Simulation summary

crystal	symmetry	lab value	theory	average volume per atom [A^3/atom]
Ba3 O6 Ru1	#12	-	DFT (r2SCAN)	16.7
Cs2 Pa1 S4 Y1	#10	-	r2SCAN+rVV10	29.0
La6RuIr2Pt	R3	-	DFT (r2SCAN)	30.1
ScMgAuSn	Pmmm	-	DFT (r2SCAN)	20.1
Ni2 Pd1 Rh6	#12	-	DFT (r2SCAN)	13.3
VRhPt2	Amm2	-	DFT (r2SCAN)	14.3
Cs7Np3O6Cl12	I-43d	-	r2SCAN+rVV10	29.4
In6 Ir6 Sr1	#71	-	DFT (r2SCAN)	18.8
F7 Pa1 Pb1	#11	-	DFT (r2SCAN)	15.0
Ca2 Mo1 O6 W1	#14	-	r2SCAN+U	12.2
Bi1 Ga1 Sb1 Sr2	#59	-	r2SCAN+rVV10	33.5
Ag2 In1 S4 Zn1	#82	-	DFT (r2SCAN)	22.7
Li1 Rb5 Sb2	#194	-	r2SCAN+rVV10	44.7
La4Ag3In	R-3m	-	DFT (r2SCAN)	28.6
Pu1 Se8 Tl4 Y3	#166	-	r2SCAN+rVV10	28.9
Ga3 Si1 Y3	#44	-	DFT (r2SCAN)	22.1
S2 Te1 V1	#10	-	r2SCAN+rVV10	22.3
Ag3Mg2F7	I4/mmm	-	DFT (r2SCAN)	12.7
Al1 Ir2 Mg4 Si1	#187	-	DFT (r2SCAN)	17.1
Mg12Ga6Al	R-3	-	DFT (r2SCAN)	19.6
Au1 Ba2 In1 Te5	#36	-	r2SCAN+rVV10	35.5
YbAu3	Pmmn	volume = 18.70 Å³/atom (diffraction)	DFT (r2SCAN)	19.6
C1 Hf2	#164	-	DFT (r2SCAN)	16.5
K2ZnZr2F12·6H2O	#14	-	DFT (r2SCAN)	11.1
Cr3 Mg2 S8 Y1	#166	-	DFT (r2SCAN)	20.2
Cs3 O4	#43	-	r2SCAN+rVV10	23.5
Cu1 S3 Sn1 Y1	#63	-	DFT (r2SCAN)	21.2
Ba5 In2	#72	-	DFT (r2SCAN)	46.0
Ag1 Al9 Sc2	#123	-	DFT (r2SCAN)	16.9
Ba2 Ge1 S4	#11	Ba2 Ge1 S4 (Pnma): volume = 26.92 Å³/atom (diffraction)	r2SCAN+rVV10	27.3
Ca3 Ge3 Ni1	#12	-	DFT (r2SCAN)	21.7
H3 Y1	#225	H3 Y1 (P-3c1): volume = 9.57 Å³/atom (diffraction)	DFT (r2SCAN)	8.6